{"compound": "Fe5Ge", "space_group": "P-3m1", "system": "spins ferromagnetic", "method": "LDA+SOC", "density of states within about 0.2 eV of the Fermi level [states/eV per atom]": 0.892, "largest spin moment on one atom [μB]": 2.303, "largest orbital moment on one atom, in size [μB]": 0.048}
{"compound": "cubic Ir7Sn", "space_group": "Fm-3m", "system": "+2.4% uniaxial strain along [110]", "method": "vdW-DF-cx", "density of states within about 0.2 eV of the Fermi level [states/eV per atom]": 0.854}
{"compound": "orthorhombic lanthanum titanium trioxide (LaTiO3)", "space_group": "Imma", "method": "EV93", "density of states within about 0.2 eV of the Fermi level [states/eV per atom]": 0.484}
{"compound": "tetragonal bismuth tetroxide (BiO2)", "space_group": "I4_1/amd", "method": "HSE12", "density of states within about 0.2 eV of the Fermi level [states/eV per atom]": 0.144}
{"compound": "trigonal Rh4NiCu", "space_group": "P3m1", "system": "-2.4% uniaxial strain along [0001]", "method": "vdW-DF-cx", "density of states within about 0.2 eV of the Fermi level [states/eV per atom]": 1.516, "spin polarisation near the Fermi level [%]": -2.37, "largest spin moment on one atom [μB]": 0.677}
{"compound": "monoclinic Fe7Ni3", "space_group": "C2/m", "system": "+2% uniaxial strain along [001]", "method": "LDA", "density of states within about 0.2 eV of the Fermi level [states/eV per atom]": 1.514, "spin polarisation near the Fermi level [%]": 5.99, "largest spin moment on one atom [μB]": 2.055}
{"compound": "hexagonal titanium(IV) selenide (TiSe2)", "space_group": "P6_3mc", "system": "-2% biaxial strain in the (0001) plane", "method": "HSE06+D3(BJ)", "density of states within about 0.2 eV of the Fermi level [states/eV per atom]": 0.183}
{"compound": "cubic WCo2Al", "space_group": "Fm-3m", "method": "LDA", "density of states within about 0.2 eV of the Fermi level [states/eV per atom]": 1.125, "mean Fermi velocity [10⁵ m/s]": 2.153, "spin polarisation near the Fermi level [%]": -46.12, "largest spin moment on one atom [μB]": 0.655}
{"compound": "trigonal SrScPt2Ga2", "space_group": "P-3m1", "method": "PBEsol", "density of states within about 0.2 eV of the Fermi level [states/eV per atom]": 0.575, "shear modulus (Hill average) [GPa]": 30.10, "Young's modulus (Hill average) [GPa]": 80.90, "elastic constant C11 [GPa]": 171.8, "elastic constant C12 [GPa]": 101.8, "elastic constant C13 [GPa]": 47.36}
{"compound": "ZrPt6Ag", "space_group": "P4/mmm", "system": "+2.4% biaxial strain in the (001) plane, other dimensions held", "method": "PBEsol", "density of states within about 0.2 eV of the Fermi level [states/eV per atom]": 0.922, "energy relative to the unstrained cell [meV/atom]": 27.23, "mean in-plane stress, positive in tension [GPa]": 10.88}
{"compound": "monoclinic La2Cu2Au3", "space_group": "C2/m", "system": "at 3 GPa", "method": "SG4", "density of states within about 0.2 eV of the Fermi level [states/eV per atom]": 0.598}
{"compound": "CaYB2S6", "space_group": "R-3", "system": "at 2 GPa", "method": "PBEsol", "density of states within about 0.2 eV of the Fermi level [states/eV per atom]": 0.677}
{"compound": "tetragonal HfTiNbSn", "space_group": "P4mm", "method": "TASK", "density of states within about 0.2 eV of the Fermi level [states/eV per atom]": 0.578, "mean Fermi velocity [10⁵ m/s]": 4.320}
{"compound": "SrPb3", "space_group": "Pm-3m", "method": "r2SCAN", "remark": "doubtful", "density of states within about 0.2 eV of the Fermi level [states/eV per atom]": 0.467, "mean Fermi velocity [10⁵ m/s]": 4.690}
{"compound": "Sn3S2Te4", "space_group": "P3m1", "system": "+4.5% uniaxial strain along [11-20]", "method": "vdW-DF-C09", "density of states within about 0.2 eV of the Fermi level [states/eV per atom]": 0.501}
{"compound": "tetragonal TiNi2Pd", "space_group": "P4/mmm", "method": "PBEsol", "density of states within about 0.2 eV of the Fermi level [states/eV per atom]": 0.540, "mean Fermi velocity [10⁵ m/s]": 1.859, "shear modulus (Hill average) [GPa]": 103.9, "Young's modulus (Hill average) [GPa]": 267.7, "elastic constant C11 [GPa]": 316.9, "elastic constant C12 [GPa]": 150.8}
{"compound": "rhombohedral dichromium triselenide", "system": "-3% biaxial strain in the (0001) plane, other dimensions held", "experimental value": "unstrained Cr2Se3 (R-3): ordered moment = 2.6 μB (for Cr, 6.5 K, quoted from the magnetic structure study of Adachi et al.)", "method": "r2SCAN", "density of states within about 0.2 eV of the Fermi level [states/eV per atom]": 0.077, "spin polarisation near the Fermi level [%]": 95.00, "largest spin moment on one atom [μB]": 3.126}
{"compound": "orthorhombic TaAl2", "space_group": "Fddd", "method": "AM05", "density of states within about 0.2 eV of the Fermi level [states/eV per atom]": 0.995}
{"compound": "orthorhombic Ti3NbW2Ag2", "space_group": "Pmm2", "system": "at 3 GPa", "method": "HSE12", "density of states within about 0.2 eV of the Fermi level [states/eV per atom]": 0.700}
{"compound": "D023 Pd3In", "system": "+1.5% uniaxial strain along [001]", "method": "LDA", "remark": "doubtful: the average over energy may be far from the value at the Fermi level itself, and can even change the other way", "density of states within about 0.2 eV of the Fermi level [states/eV per atom]": 0.503}
{"compound": "tetragonal Au2InBi", "space_group": "P4/mmm", "method": "HSEsol", "remark": "doubtful: the k-mesh, or the interpolation on it, may be too coarse", "density of states within about 0.2 eV of the Fermi level [states/eV per atom]": 0.416, "mean Fermi velocity [10⁵ m/s]": 9.603}
{"compound": "trigonal HfTaNbN3", "space_group": "P3m1", "method": "WC", "density of states within about 0.2 eV of the Fermi level [states/eV per atom]": 0.392}
{"compound": "RhGe", "space_group": "Pnma", "system": "+1.5% shear strain between [010] and [001]", "method": "r2SCAN+rVV10", "density of states within about 0.2 eV of the Fermi level [states/eV per atom]": 0.442, "energy relative to the unstrained cell [meV/atom]": 0.892, "shear stress [GPa]": 1.270}
{"compound": "Co2PtNiN", "space_group": "P4/mmm", "system": "at 10 GPa", "method": "PBEsol", "density of states within about 0.2 eV of the Fermi level [states/eV per atom]": 1.161, "spin polarisation near the Fermi level [%]": -49.25, "shear modulus (Hill average) [GPa]": 120.2, "Young's modulus (Hill average) [GPa]": 318.7, "elastic constant C11 [GPa]": 510.7, "elastic constant C12 [GPa]": 202.1}